Computed values

compound, space group, system, measured, theory, remark, CBM effective mass [m_0]
cubic Au₃Sb₄Y₃, I4̄3d, biaxially strained by +1.2% in the (001) plane, -, GGA-PBEsol, -, 0.26
tetragonal F₂HfN₂Ti, P4̄m2, -, -, GGA-PBEsol, doubtful, 2.88
cubic CeOTe, F4̄3m, -, -, r²SCAN, doubtful, 4.34
rhombohedral Al₂BiLuO₆, R3, biaxially strained by +1.2% in the (0001) plane, -, mBJ, -, 0.50
trigonal C₄HfSi₃, P3m1, -, -, GFN1-xTB (tight binding), -, 3.69
tetragonal LiPSe₄Zn, I4̄, fixed LiZnPS₄ cell, -, mBJ, -, 0.77
zinc-blende ZnSe, F-43m, +3.6% biaxial strain in the (001) plane, "unstrained ZnSe (F-43m): electron mass 0.16 m_e (298 K, density-of-states)", WC, -, 0.09
orthorhombic MgO₁₀Sn₄Zn, Amm2, -, -, GGA-PBEsol, -, 0.24
gamma-InSe, R3m, -1.6% [112̄0] uniaxial strain, "unstrained InSe (gamma polytype, rhombohedral, R3m): electron mass 0.138 m_e (in the basal plane, cyclotron mass measurement)", PBE+D3(BJ), -, 0.07
monoclinic LiNbO₃, C2/m, -0.5% [010] uniaxial strain, -, LDA, doubtful, 1.47
monoclinic CO₈Si₃, C2, biaxially strained by +1.5% in the (001) plane, -, GGA-PBEsol, -, 0.53
InGa3Al2N6, Cm, +1% biaxial strain in the (001) plane, -, mBJ, -, 0.26
monoclinic Ge₂N₈SiSn₃, Pm, -0.75% [100] uniaxial strain, -, RPBE, -, 0.20
GeMnO₃ ilmenite, -, "[0001] axis strained by +2%, remaining dimensions unchanged", -, GGA-PBEsol, -, 0.30
beta-Si3N4, P63/m, +2.25% biaxial strain in the (11-20) plane, "Si3N4 (amorphous): electron mass 0.5 m_e (film, approximate value)", GFN1-xTB (tight binding), -, 1.39
monoclinic O₅SnW, Cc, -1% [010] uniaxial strain, -, r²SCAN, doubtful, 1.39
monoclinic Ge₈SSe₄Te₃, Pm, +1.5% [010] uniaxial strain, -, LDA, doubtful, 0.26
corundum-type Ga₂O₃, -, -2% [0001] uniaxial strain, "Ga2O3 (alpha (corundum, rhombohedral), R-3c): electron mass 0.297 m_e (film, in the basal plane, infrared ellipsometry)", AM05, -, 0.23
rhombohedral Mo₂O₁₁Ta₂, R3̄m, +0.75% [112̄0] uniaxial strain, -, LDA, -, 0.66
tetragonal S₂Se₂TeZn₅, I4̄m2, -, -, GGA-PBEsol, -, 0.11
rhombohedral Mg₃O₅Zn₂, R3̄m, -, -, r2SCAN+rVV10, -, 0.32
rhombohedral As₃O₁₂RbSn₂, R3̄, fixed RbSn₂P₃O₁₂ cell, -, PBEsol+D3, -, 0.42
Ba5Cl2Br8, P4/n, -, -, r2SCAN+rVV10, -, 0.68
monoclinic GeO₄Sn₃, C2/m, -1.5% [001] uniaxial strain, -, rev-vdW-DF2, doubtful: the gap is so narrow that the bands may be inverted, 0.28
orthorhombic GeO₈SiSn₂, Cmm2, -, -, r²SCAN, -, 0.26
tetragonal GaInO₃, I4/mcm, under 7.5 GPa pressure, -, r²SCAN, -, 0.20
monoclinic Al₃InO₆, Cm, biaxially strained by -2.25% in the (100) plane, -, WC, -, 0.35
monoclinic MgO₂Sn, P2₁/m, +0.5% [010] uniaxial strain, -, revPBE+D3(BJ), -, 0.61
calcite-type BO₃Sc, R3̄c, [0001]–[11̄00] shear strain: +1.2%, -, vdW-DF-cx, doubtful, 1.39
monoclinic AlGa₂N₃, Cm, biaxially strained by +1.5% in the (001) plane, -, AM05, -, 0.21
trigonal S₃SeSn₂, P3m1, -, -, r2SCAN+D3(BJ), -, 0.38
rhombohedral C₈Si₇Sn, R3m, [0001]–[11̄00] shear strain: +1.2%, -, GFN1-xTB (tight binding), -, 0.81